Simulation summary

Within r2SCAN, tantalum phosphide (space group P-6m2) (-2.25% biaxial strain in the (11-20) plane) is found to have a lattice parameter a of 3.282 Å, a c-axis lattice parameter of 3.240 Å, a mass per unit volume of 11.39 g/cc, an average nearest-neighbor distance of 2.498 Å, a shortest center-to-vertex distance in the P coordination polyhedron of 2.498 Å and a distance from P to its farthest first-shell neighbor of 2.516 Å. Measurements on unstrained TaP (I41md) find a density of 11.143 g/cm³ (X-ray). zirconium oxysulfide (space group P-4m2) (at 10 GPa) was studied in LDA, where its average volume per atom equals 14.9 Å³ per atom. In experiments on ZrOS (P213) at ambient pressure, the volume is 15.40 Å³/atom (diffraction). Within PET-OMat-S (machine-learned potential), CHf3N3Zr (space group R3m) (-0.5% uniaxial strain along [0001]) is found to have an average volume per atom of 12.0 Å³ per atom. Within PBEsol, Si6CGe5 (space group P3m1) (+1.5% biaxial strain in the (0001) plane) is found to have an average volume per atom of 20.0 Å³ per atom. ZnSnBi2 (space group R3m) was studied in PBEsol, where its D(E) averaged from about 0.2 eV below to about 0.2 eV above EF equals 0.158 states/eV per atom and its ⟨vF⟩ equals 6.149 10⁵ m/s. HfO4Sn (space group I-4) was studied in MACE-MPA-0 (machine-learned potential), where its formation energy per atom equals -2.47 eV/atom. Ta2NbC3 (space group C2/m) (+2.4% uniaxial strain along [001]) was studied in PET-OMat-S (machine-learned potential), where its energy relative to the unstrained structure equals 8.025 meV per atom and its uniaxial stress (tension positive) equals 9.573 GPa. Within PBE0@PBE, GeS2Sn (space group Pmc21) (on the lattice of PbGeS2) is found to have a theoretical min. direct gap of 2.205 eV. Within PBE, AgBrCuI (space group R3m) is found to have a directionally averaged hole effective mass (harmonic mean) of 0.483 mₑ. RuV2NbO8 (space group C2/m) was studied in vdW-DF-C09, where its formation energy per atom equals -2.50 eV/atom. Bi2CaPd4Zr (space group R-3m) (+1.5% biaxial strain in the (0001) plane) was studied in LDA, where its D(E) averaged from about 0.2 eV below to about 0.2 eV above EF equals 0.270 states/eV per atom. Within WC, Zn7SeSTe5 (space group Cm) is found to have a formation energy per atom of -0.39 eV/atom. Within MACE-MPA-0 (machine-learned potential), GeSc2Se4 (space group I-4m2) is found to have a lowest zone-centre optic mode frequency (negative when imaginary) of -30.56 cm-1. tungsten phosphide (space group P-6m2) was studied in PBE, where its bulk modulus equals 242 GPa. Sr2GdAu5S6 (space group C2/m) was studied in PBE+U, where its formation energy per atom equals -1.07 eV/atom. KFeSe2 (space group C2/c) (-0.75% biaxial strain in the (001) plane) was studied in LDA, where its total magnetic moment per atom equals 0.00 μ_B/atom.